DFT results

Measurements on BaTiO3 (P4mm) find a formation enthalpy of -1647 kJ/mol (298 K). PBEsol predicts that rhombohedral BaTiO3 (space group R3m) has a formation energy per atom of -3.19 eV atom⁻¹.
PET-OMat-S (machine-learned potential) gives Ga₅BAsSb₅ (space group Pmm2, No. 25) a formation energy per atom of 0.02 eV atom⁻¹.
MACE-MPA-0 (machine-learned potential) gives ScGa₂Al₃N₆ (space group P3m1, No. 156) a formation energy per atom of -1.12 eV atom⁻¹.
BLYP gives Fe₃CoPd₂ (space group P3m1, No. 156) (remark: doubtful: it includes the strain energy of another functional's geometry) a formation energy per atom of 0.12 eV atom⁻¹.
LDA gives Sn₃N₄ (space group P31c, No. 159) (remark: doubtful: it includes the strain energy of another functional's geometry) a formation energy per atom of 0.03 eV atom⁻¹.
PBE predicts that Ti2V2Si3Pd (space group Pm) has a formation energy per atom of -0.46 eV atom⁻¹.
r2SCAN gives CuInHfTiO₆ (space group R3, No. 146) a formation energy per atom of -2.55 eV atom⁻¹.
PET-MAD-S 1.6 (machine-learned potential) predicts that TiVSi₄ (space group Amm2, No. 38) has a formation energy per atom of -0.43 eV atom⁻¹.
In experiments on Si3N4 (Fd-3m), the formation enthalpy is -776 kJ/mol (powder, oxide melt drop solution calorimetry). PBEsol predicts that cubic Si₃N₄ has a formation energy per atom of -1.10 eV atom⁻¹.
PET-OMat-S (machine-learned potential) gives MnFePdNi (space group P4mm) a formation energy per atom of -0.06 eV atom⁻¹.
Experimentally, BaCO3 (witherite, Pnma) has a formation enthalpy of -1218.8 kJ/mol (298.15 K). SCAN gives BaCO3 (space group R32) (remark: doubtful: it includes the strain energy of another functional's geometry) a formation energy per atom of -2.41 eV atom⁻¹.
optB88-vdW gives SnPt₂Se₆ (space group P-3m1, No. 164) (remark: doubtful: it includes the strain energy of another functional's geometry) a formation energy per atom of -0.30 eV atom⁻¹.